{"compound": "CsTaO3", "space_group": "C2/m", "method": "DFT-HSE06", "calculated least direct gap [eV]": 5.17}
{"compound": "orthorhombic SiH3Br", "space_group": "Cmc21", "method": "DFT-HSE06", "calculated least direct gap [eV]": 6.08}
{"compound": "MgZn2BeTe4", "space_group": "I-42m", "method": "HSEsol", "calculated least direct gap [eV]": 2.68, "density [g/cm³]": 5.10, "energy above competing phases [meV/atom]": 19}
{"compound": "hexagonal MoKrI3", "space_group": "P-6m2", "method": "r2SCAN+rVV10", "calculated least direct gap [eV]": 1.94}
{"compound": "NaRhGeO4", "space_group": "Imma", "method": "DFT-r2SCAN", "calculated least direct gap [eV]": 2.14}
{"compound": "Cu4TiSe4", "space_group": "P-43m", "method": "HSEsol", "calculated least direct gap [eV]": 2.29, "density [g/cm³]": 5.89, "energy above competing phases [meV/atom]": 5, "observed": "smallest direct gap = 1.35 eV (cubic, Cu-disordered, powder, UV-Vis spectrophotometry)"}
{"compound": "monoclinic Rb3AcF6", "space_group": "P21/c", "method": "DFT-HSE06", "calculated least direct gap [eV]": 7.65}
{"compound": "monoclinic KPrP4O12", "space_group": "P21", "method": "DFT-r2SCAN", "remark": "4f levels left out", "calculated least direct gap [eV]": 6.24}